[r²SCAN] Nb₃IrNi₂ (P4/mmm), using the Nb₃IrPt₂ cell parameters: lowest optical phonon at the zone centre (negative if imaginary) = 65.84 cm⁻¹
[PBEsol] Pt2Si3 (P63/mmc): volume = 15.8 Å³/atom
[HSE06] ordered Mo₀.₅W₀.₅O₃ (P1̄): bulk modulus = 46 GPa
[GFN1-xTB (tight binding)] ordered Sn₀.₁Si₀.₉ (I4̄) (remark: doubtful): electron effective mass = 0.41 m_e
[GW (G0W0@r2SCAN)] Sr₂AsI (R3̄m), uniaxial strain ∥ [11̄00]: +3%, transverse dimensions constant: calculated smallest direct gap = 2.836 eV
[CAM-B3LYP] CdAlSbSe (R3m), under biaxial strain of -2% in the (0001) plane: calculated band gap = 3.65 eV
[PBEsol] Ti₆Ga₂P (P6̄2m): lowest optical phonon at the zone centre (negative if imaginary) = 133.7 cm⁻¹, resistivity from phonons at 300 K (in the basal plane) = 104.9 μΩ cm, resistivity from phonons at 300 K (along c) = 18.85 μΩ cm, electron-phonon coupling constant λ = 0.282, electrons' mean free path at 300 K = 4.676 nm
[RS-DDH] cotunnite HfO2 (Pnma): calculated smallest direct gap = 5.151 eV [experiment: HfO2 (phase not stated): smallest direct gap = 5.9 eV]
[HSE06+BSE] CaIrO3-type magnesium metagermanate: refractive index at 589 nm with excitons = 1.942 [experiment: MgGeO3 (phase not stated): refractive index = 1.741 (at 589 nm, least principal value)]
[PET-OMAD-S (machine-learned potential)] ordered In₀.₄Ga₀.₆P₀.₈Sb₀.₂ (Cm): shear modulus (Hill average) = 34.74 GPa, Young's modulus (Hill average) = 88.53 GPa, highest zone-centre vibration of the computed cell = 354.8 cm⁻¹, energy of mixing from In5P4Sb and Ga5P4Sb in the Cm structure = 9.096 meV/atom, Poisson's ratio (Hill average) = 0.274, Vickers hardness (empirical estimate) = 5.246 GPa
[r²SCAN] MgHg₂SSe₂ (Cmc2₁) (remark: without LO-TO splitting): highest zone-center phonon = 351 cm-1
[PET-OMat-S (machine-learned potential)] CdHfN₂ (R3̄m), under biaxial strain of +0.8% in the (0001) plane: volume = 13.0 Å³/atom
[PBEsol] ordered Hf₀.₇₅Zr₁.₂₅S (Cm): density of states within about 0.4 eV of the Fermi level = 0.476 states/eV per atom, shear modulus (Hill average) = 53.10 GPa, Young's modulus (Hill average) = 140.8 GPa, highest zone-centre vibration of the computed cell = 380.7 cm⁻¹, energy of mixing from Zr2S and Hf2S in the P-3m1 structure = 1.024 meV/atom, Poisson's ratio (Hill average) = 0.325
[HSE03] LiCd2GaS4 (I-42m): volume = 22.9 Å³/atom
[optB88-vdW] NaCl-type chromium monocarbide, under biaxial strain of +0.8% in the (110) plane: density of states within about 0.2 eV of the Fermi level = 0.933 states/eV per atom, mean Fermi velocity = 2.488 10⁵ m/s, spin polarisation near the Fermi level = 55.56 %, largest spin moment on one atom = 1.612 μB
[r2SCAN+D3(BJ)] ordered VTe₁.₇₅Se₀.₂₅ (P3m1): formation energy = -0.49 eV/atom
[MACE-MPA-0+D3(BJ) (machine-learned potential)] Hf₂TiSiC₄ (P3m1) (remark: doubtful: it relaxed to a cell whose proportions differ from the given one's by over 8%): volume = 13.3 Å³/atom
[r²SCAN] LaCu₂P₂ (I4/mmm): lattice constant a = 3.899 Å, lattice constant c = 11.23 Å, density = 6.382 g/cm³, mean distance to the nearest neighbour = 2.507 Å
[PBEsol] PdCd (Pnma): volume = 16.6 Å³/atom [experiment: PdCd (P4/mmm): volume = 16.64 Å³/atom (diffraction)]
[LDA] MnGa (Cmcm), shear strain of +3.6% between the [100] and [010] directions: density of states within about 0.2 eV of the Fermi level = 0.680 states/eV per atom, mean Fermi velocity = 3.279 10⁵ m/s, spin polarisation near the Fermi level = -18.24 %, largest spin moment on one atom = 2.647 μB
[MACE-MPA-0 (machine-learned potential)] MgMn₂Hg₂Te₅ (Imm2) (remark: not the ground state): shear modulus (Hill average) = 13.48 GPa, Young's modulus (Hill average) = 36.23 GPa, Poisson's ratio (Hill average) = 0.344, longitudinal speed of sound in a polycrystal = 3.181 km/s, transverse speed of sound in a polycrystal = 1.552 km/s, elastic Debye temperature = 159.0 K
[PET-OMAD-S (machine-learned potential)] ZnAu₂Al (Cm): lowest optical phonon at the zone centre (negative if imaginary) = 76.05 cm⁻¹
[PBEsol+DMFT] Mn2FeGa (F-43m), -2% biaxial strain in the (001) plane: largest lasting moment of a d shell in the paramagnet = 2.882 μB, largest instantaneous moment of a d shell = 3.211 μB
[MACE-MPA-0 (machine-learned potential)] Y2ZrP3 (I4/mmm): elastic constant C44 = 57.26 GPa, Poisson's ratio (Hill average) = 0.214, longitudinal speed of sound in a polycrystal = 6.543 km/s, transverse speed of sound in a polycrystal = 3.948 km/s, elastic Debye temperature = 469.8 K